* Rh7Zn [Fm-3m]: GFN1-xTB (tight binding) minimum optical phonon frequency ω$_{min}$ at the Γ point (imaginary modes negative) 76.20 cm^-1
* Mg2MnIBr5 [Cm], spins alternating (110) planes: PBEsol0 largest atomic spin magnetic moment 4.549 Bohr magnetons
* BaLaFeNbO$_6$ [I-4]: SCAN+rVV10 net magnetization 0.40 μB per atom
* Pb$_3$AsClBr$_2$ [P4/mmm]: PET-OMat-S (machine-learned potential) bulk modulus B$_0$ 33 GPa
* NbAlF$_3$ [Pm-3m]: rev-vdW-DF2 density of states within about 0.2 eV of the Fermi energy 1.279 states/eV per atom
* Mg$_2$In$_2$S$_3$Te$_2$ [P-3m1]: r2SCAN+D3(BJ) hole effective mass (harmonic mean over directions) 0.300 m₀
* PdNi$_6$Au$_2$In$_3$ [P3m1]: MACE-MPA-0 (machine-learned potential) heat of formation 0.01 eV per atom
* Ta5RuGe2 [P-4m2]: HSE06 hybrid DFT theoretical E$_g$ 0.00 eV
* Mg$_3$Sn$_2$S$_3$Te$_2$ [R3m]: r2SCAN meta-GGA theoretical min. direct gap 1.513 eV
* PbCd$_3$S$_2$Se$_2$ [R3m]: r2SCAN meta-GGA theoretical E$_g$ 1.45 eV
* AlB2-type TaB$_2$ [P6/mmm], lattice parameters set to MoB$_2$ values: r2SCAN meta-GGA bulk modulus B$_0$ 371 GPa [measured: TaB2 (AlB2-type hexagonal, P6/mmm): bulk modulus 336.3 GPa (powder, equation of state from high-pressure X-ray diffraction)]
* BaCa$_3$Se$_4$ [P4/mmm]: PBEsol+D3 theoretical E$_g$ 2.11 eV
* Sc$_4$PtCu$_2$Ga [R-3m]: vdW-DF-cx density of states within about 0.2 eV of the Fermi energy 0.739 states/eV per atom
* 2H-TaS$_2$: r2SCAN meta-GGA (remark: doubtful: it includes the strain energy of another functional's geometry) heat of formation -1.19 eV per atom [measured: formation enthalpy -354 kJ/mol, or -1.223 eV/atom (powder, Kubaschewski's thermochemical tables)]
* Sr$_2$VInAl$_2$S$_8$ [P-42m]: r2SCAN+rVV10 volume 24.4 Å3/atom
* In$_3$GaAl$_2$Sb$_6$ [Cm], Cm ordering, 67% unlike pairs: HSE06 hybrid DFT theoretical E$_g$ 0.87 eV
* PuIr3B2 [P6/mmm], +1.6% biaxial strain in the (0001) plane: r2SCAN+SOC theoretical E$_g$ 0.00 eV
* MnBSn [P2$_1$/m]: PBEsol+DMFT theoretical E$_g$ 0.00 eV
* VNi$_6$Si [P4/mmm], under uniaxial strain of +0.8% in the [100] direction: MACE-MPA-0 (machine-learned potential) E(ε) − E(0) 0.478 meV atom⁻¹, uniaxial stress (tension positive) 1.741 GPa
* SnHg$_3$STe$_3$ [P3m1], lattice parameters set to SnCd$_3$STe$_3$ values: HSE06 hybrid DFT theoretical E$_g$ 0.00 eV
* Mg$_2$Y$_2$O$_5$ [P6$_3$/mmc]: r2SCAN meta-GGA ρ 3.992 g cm⁻³, mean NN distance 2.053 Å, unit cell dimension a 3.562 Å, unit-cell edge length c 23.20 Å, average distance from the Y site to its first coordination shell 2.235 Å
* FeGe2 [P42/mnm]: r2SCAN meta-GGA ρ 6.787 g cm⁻³, mean NN distance 2.300 Å, unit cell dimension a 5.797 Å, unit-cell edge length c 2.928 Å, minimum nearest-neighbour distance for Fe 2.300 Å [measured: FeGe2 (tetragonal, I4/mcm): density 7.7 g/cm³]
* Pb$_2$HfZrO$_6$ [Fm-3m], lattice parameters set to Pb$_2$HfTiO$_6$ values: MS1 hole effective mass (harmonic mean over directions) 0.426 m₀
* V5IrSi2 [P-4m2]: HISS+SOC theoretical E$_g$ 0.00 eV
* SnSc$_2$Se$_4$ [R-3m]: r2SCAN+rVV10 theoretical min. direct gap 1.364 eV
* La$_2$SbTe [Imma]: MACE-MPA-0 (machine-learned potential) (remark: without LO-TO splitting) maximum zone-center phonon frequency (no LO-TO splitting) 134 cm^-1
* RuCo$_3$Ag [R3m], lattice parameters set to RuCo$_3$Cu values: r2SCAN meta-GGA net magnetization 1.18 μB per atom
* MnFe$_2$Ni [P4/mmm], (001) biaxial strain, ε = -1.6%: PBEsol+DMFT maximum long-time d-shell magnetic moment in the paramagnetic phase 1.031 Bohr magnetons, maximum short-time (τ = 0) d-shell moment 2.134 Bohr magnetons, quasiparticle mass renormalization 2.201
* SrMoTeO$_6$ [P312]: DD-r2SCANH theoretical min. direct gap 2.028 eV
* K$_3$MnCl$_5$ [I4/mcm]: DFT (PBEsol) net magnetization 0.56 μB per atom
* RbNdO2 [R-3m]: DFT (PBEsol) net magnetization 0.75 μB per atom
* TaNO [C2/m], +0.75% shear, axes [100] and [010]: DFT (PBEsol) theoretical E$_g$ 2.19 eV [measured: unstrained TaNO (C2/m): optical gap 2.15 eV (roughly, at an unstated temperature)]